DFT results

With HSE06, we obtain for CdAl4O7 in C2/c a calculated E_g (direct) of 4.92 eV.
With r²SCAN+U, we obtain for Ba4Cu2O7 in P21/c a calculated E_g (direct) of 1.01 eV.
With r²SCANh, we obtain for the barium tungsten oxide BaW₂O₆ in C2/m a calculated E_g (direct) of 2.41 eV, a calculated energy gap including spin-orbit interaction of 2.32 eV, a density of 7.37 g cm⁻³ and an energy relative to competing phases of 60 meV atom⁻¹.
Calculations on YVO₂(SeO₃)₂ in P2₁/c with HSE06 yield a calculated E_g (direct) of 4.15 eV, a density of 3.55 g cm⁻³ and an energy relative to competing phases of -2 meV atom⁻¹. As measured, YVO2(SeO3)2 (Aem2) has a band gap of 2.7 eV (powder, UV-vis diffuse reflectance). As measured, YVO2(SeO3)2 (phase not stated) has a density of 4.571 g/cm³ (orthorhombic, space group Amb2 setting, X-ray diffraction).
Calculations on the barium mercury iodide Ba₂HgI₆ in P2₁/c with HSE06 yield a calculated E_g (direct) of 2.61 eV and a calculated energy gap including spin-orbit interaction of 2.47 eV.
With HSE06, we obtain for Ba₄Ge₂Te₅Se₃ in P1 a calculated E_g (direct) of 1.45 eV and a calculated energy gap including spin-orbit interaction of 1.30 eV.
Calculations on Ga₄Se₃S in P6₃mc with r²SCAN+D4 yield a calculated E_g (direct) of 1.58 eV.
With HSE06, we obtain for Cd₂OTe in I4̄2d a calculated E_g (direct) of 0.62 eV, a density of 6.42 g cm⁻³ and an energy relative to competing phases of 108 meV atom⁻¹.
Calculations on the lanthanum bismuth telluride LaBi₃Te₆ in R3m with HSE06 yield a calculated E_g (direct) of 0.99 eV.
With HSE06, we obtain for CaMgB2O5 in P21/c a calculated E_g (direct) of 7.30 eV, a density of 2.99 g cm⁻³ and an energy relative to competing phases of -1 meV atom⁻¹.
Calculations on BaCaCl4 in I41/a with HSE06 yield a calculated E_g (direct) of 6.86 eV.
Calculations on CaAs₂O₆ in P3̄1m with HSE06 yield a calculated E_g (direct) of 6.01 eV and a calculated energy gap including spin-orbit interaction of 5.71 eV.
Calculations on Zn₂SiTe₄ in I4̄2m with vdW-DF3-opt2 yield a calculated E_g (direct) of 1.40 eV.
With HSE06, we obtain for MnGe₂Se₄ in Pnma a calculated E_g (direct) of 1.62 eV and a calculated energy gap including spin-orbit interaction of 1.46 eV.
With HSE06, we obtain for the sodium gallium germanide Na₅GaGe₂ in P2₁/m a calculated E_g (direct) of 0.99 eV.
Calculations on the bismuth selenide Bi₂Se₃ in C2/m with HSE06 yield a calculated E_g (direct) of 0.89 eV. When Bi2Se3 (tetradymite, R-3m) is measured, the band gap is 0.27 eV (298 K).
With HSE06, we obtain for Ga₄Sb₃P in P4̄3m a calculated E_g (direct) of 0.90 eV and a calculated energy gap including spin-orbit interaction of 0.36 eV.
With HSE06, we obtain for the zinc vanadium nitride Zn₂VN₃ in Cmc2₁ (NSP calculation) a calculated E_g (direct) of 2.67 eV and a density of 5.38 g cm⁻³. Experiment gives Zn2VN3 (alloy, P63mc) a band gap of 2.15 eV (film, optical transmittance edge).
Calculations on the silver magnesium aluminum telluride AgMg₂AlTe₄ in I4̄2m with HSE06 yield a calculated E_g (direct) of 2.68 eV and a calculated energy gap including spin-orbit interaction of 2.45 eV.
With HSE06, we obtain for Cu₂CdSiSeS₃ in Cm a calculated E_g (direct) of 2.10 eV, a density of 4.55 g cm⁻³ and an energy relative to competing phases of 7 meV atom⁻¹.
With HSE06, we obtain for the aluminum chromium oxide AlCrO₃ in R3̄ a calculated E_g (direct) of 5.37 eV.
Calculations on the cesium potassium chromium chloride Cs₂KCrCl₆ in Fm3̄m with HSE06 yield a calculated E_g (direct) of 4.18 eV, a density of 3.04 g cm⁻³ and an energy relative to competing phases of -1 meV atom⁻¹.
Calculations on CaCu₂SiTeSe₃ in Cm with HSE06 yield a calculated E_g (direct) of 2.33 eV.
With HSE06, we obtain for the silver scandium telluride AgScTe₂ in P4̄2₁m a calculated E_g (direct) of 1.06 eV.